First-principles data

Compound	Symmetry	measured	Theory	ΔEf [eV atom⁻¹]
skutterudite Ru₄CeP₁₂	-	-	DFT (PBEsol)	-0.78
europium cadmium phosphide (EuCd₂P₂)	P3̄m1	-	DFT (PBEsol)	-0.65
Cr3C2	Pnma	formation enthalpy = -87.8 kJ/mol (orthorhombic, 298 K)	SCAN	0.02
chalcopyrite AIS	I4̄2d	-	PBE+D3	-0.42
bixbyite dysprosium(III) oxide	-	formation enthalpy = -1866 kJ/mol, or -3.868 eV/atom (α cubic)	rVV10	-3.77
famatinite-type Cu₃SbSe₄	-	formation enthalpy = -178 kJ/mol, or -0.231 eV per atom (at 298 K, by electromotive force measurements)	r²SCAN+rVV10	-0.22
calcite-type cadmium(II) carbonate	-	formation enthalpy = -747 kJ/mol, or -1.55 eV/atom (G0_1, 298 K)	RPBE	-1.24
spinel iron(II) chromite	-	formation enthalpy = -1444.7 kJ/mol (chromite, 298 K)	DFT (PBE)	-1.70